[DFT-PBE] PdNiGe (P3m1, No. 156), (11-20) slab, 4.1 Å film: work function = 4.55 eV
[DFT (LDA)] NbSe2 (P6_3/mmc, No. 194), nanosheet, 2 layers: work function = 5.83 eV [measured: NbSe2 (P63/mmc): work function = 5.9 eV]
[DFT-PBE] NiIn4 (Ccce), (110) surface, 8.2 Å film: work function = 3.78 eV
[DFT-PBEsol] orthorhombic CrAs, (1 0 0) slab, 5.6 Å film (remark: doubtful: the cells may differ in a second way, such as a distortion that only some of them made, so their differences needn't come from the stated change): work function = 5.02 eV
[DFT (LDA)] PtNiAl2 (I4/mmm), (100) surface, 8.3 Å film: work function = 4.80 eV
[PBE+D3(BJ)] CuSnO2 (P4mm, No. 99), nanosheet, 3 layers (remark: doubtful): work function = 5.17 eV
[DFT (LDA)] NbAs2 (C2/m), (100) surface, 4.1 Å film: work function = 5.22 eV
[DFT-PBE] TaNbC2 (R-3m, No. 166), (11-20) slab, 6.3 Å film: work function = 4.19 eV
[DFT (r2SCAN)] TaC, (110) film, about 8 Å thick, with Nb for the outermost Ta: work function = 3.71 eV
[DFT-PBEsol] ScVSi4, thin film exposing the (110) face, about 8 Å thick (on the ordered crystal's own axes), with La for the outermost Sc (remark: doubtful: the cells may differ in a second way, such as a distortion that only some of them made, so their differences needn't come from the stated change): work function = 3.47 eV
[DFT (LDA)] TiW2 (P-3m1, No. 164), (0001) slab, 16.5 Å film: work function = 3.83 eV
[DFT-PBE] CoNiGe2 (Pmc2_1, No. 26), (0 1 0) slab, 11.9 Å film: work function = 4.38 eV
[DFT-PBEsol] PbSiGe2 (R3m), (11-20) surface, 8.3 Å film: work function = 4.60 eV
[DFT (LDA)] InGaSe2, zinc atom occupying an indium lattice site (Zn_{In}) in a sheet, 1 in 9 (remark: doubtful): work function = 5.89 eV
[DFT (LDA)] CuAl5 (Cmmm, No. 65), (1 0 0) slab, 5.9 Å film: work function = 4.43 eV
[vdW-DF-cx] CuO (P4_2/mmc, No. 131), (1 0 1) slab, 10.1 Å film: work function = 5.54 eV [measured: CuO (C2/c): work function = 5.34 eV (photoelectric threshold of semiconductor, surface possibly not fully clean)]
[DFT-PBEsol] B2 RuAl (Pm-3m, No. 221), (1 1 0) slab, 8.4 Å film: work function = 4.75 eV
[PBE+D3(BJ)] ZrPtSe3Te (Cm, No. 8), nanosheet, 2 layers (remark: doubtful): work function = 4.57 eV
[rev-vdW-DF2] AuCuSn2 (P-3m1, No. 164), (10-10) slab, 11.2 Å film: work function = 4.46 eV
[PBE+D3] LiC6 (P6/mmm), (10-10) surface, 7.5 Å film: work function = 5.55 eV
[DFT (LDA)] Ca2N (R-3m), (11-20) surface, 8.9 Å film: work function = 2.52 eV [measured: Ca2N (R-3m): work function = 3.5 eV (photoemission)]
[revPBE] V2Al5 (P4/mbm, No. 127), (1 0 0) slab, 4.5 Å film: work function = 3.74 eV
[DFT-PBE] TaInS2 (P-6m2, No. 187), (11-20) slab, 9.8 Å film: work function = 4.09 eV
[BLYP] PtNiCu2 (Cm), (010) surface, 7.9 Å film: work function = 4.13 eV